Calculations on Y4MgZnSe8 (space group No. 216) (at 1 GPa) with GGA-PBE yield a mean atomic volume of 27.4 A^3/atom.
With r²SCAN, we obtain for Cd2AsCl (space group P3m1) (remark: doubtful: it includes the strain energy of another functional's geometry) a formation energy per atom of -0.49 eV/atom.
With PET-OMat-S (machine-learned potential), we obtain for KEuAg2As2 (space group P-3m1) a Voigt–Reuss–Hill shear modulus of 18.84 GPa, a polycrystalline Young's modulus (Hill) of 47.97 GPa, an elastic stiffness c11 of 88.78 GPa, an elastic stiffness c12 of 33.93 GPa, an elastic stiffness c13 of 20.03 GPa and an elastic stiffness c33 of 34.12 GPa.
With SCAN, we obtain for Hf4S5TeSe2 (space group No. 8) (remark: doubtful: the gap is so narrow that the bands may be inverted) an electron effective mass of 0.27 m₀.
With GW (G0W0@PBE), we obtain for CdCl2 (cadmium chloride) (space group No. 115) a theoretical energy band gap of 5.04 eV. In the lab, CdCl2 (R-3m) shows a band gap of 6.4 eV (single crystal, near-normal-incidence reflectance).
With GGA-PBE, we obtain for BaSrMn2O5 (space group No. 26) (spins ferromagnetic) a mean atomic volume of 13.8 A^3/atom.
Calculations on ZrV4N5 (space group No. 71) with PET-OMAD-S (machine-learned potential) yield a lowest Γ-point phonon frequency excluding acoustic modes (imaginary reported as negative) of -178.6 cm^-1.
With GGA-PBE, we obtain for MnNi2Ge2 (space group No. 63) a DOS within ~0.2 eV of EF of 0.436 states/eV per atom, a DOS spin polarization near EF of 6.37 % and a largest atomic spin magnetic moment of 3.483 μB.
With PBE+U, we obtain for BaPbZr2O6 (space group No. 107) a theoretical energy band gap of 3.30 eV.
Calculations on Fe4CoNi3 (space group P4mm) (+1.2% biaxial strain in the (100) plane) with GGA-PBEsol yield a DOS within ~0.2 eV of EF of 1.010 states/eV per atom, a DOS spin polarization near EF of -46.62 %, a largest atomic spin magnetic moment of 2.493 μB, a strain energy per atom of 3.723 meV atom⁻¹ and a mean in-plane stress (negative in compression) of 4.859 GPa.
Calculations on Al3GaN4 (space group No. 221) (at 9 GPa) with GW (G0W0@PBE) yield a theoretical Eg (direct) of 3.844 eV. Experimentally, Al3GaN4 (alloy, P63mc) has a band gap of 5.2 eV (film, doped, 295 K, photoluminescence).
With LAK, we obtain for MoFePtNi (space group No. 99) a net spin moment of 1.00 μB/atom.
With LDA, we obtain for Cu2S (copper(I) sulfide) (space group No. 224) a hole effective mass mh* harmonically averaged over directions of 0.427 m₀, an elastic stiffness c11 of 85.09 GPa, an elastic stiffness c12 of 84.65 GPa and an elastic stiffness c44 of -2.52 GPa. Experimentally, Cu2S (α, orthorhombic) has a hole mass of 1.8 m_e.
Calculations on anatase-type zirconium dioxide with LDA yield a mean atomic volume of 13.9 A^3/atom. Experimentally, ZrO2 (P21/c) has a volume of 11.73 Å³/atom (298 K, diffraction).
With GGA-PBEsol, we obtain for AuTlTe2 (space group No. 119) a DOS within ~0.2 eV of EF of 0.495 states/eV per atom and a Fermi velocity averaged over the Fermi surface of 6.499 10⁵ m/s.
Calculations on NbTiO4 (space group No. 123) with GGA-PBEsol yield a lattice parameter a of 3.445 Å, a lattice constant c of 4.869 Å, a mass per unit volume of 5.883 g/cc, a ⟨dNN⟩ of 2.108 Å and a minimum Nb–neighbor distance d_min of 2.112 Å.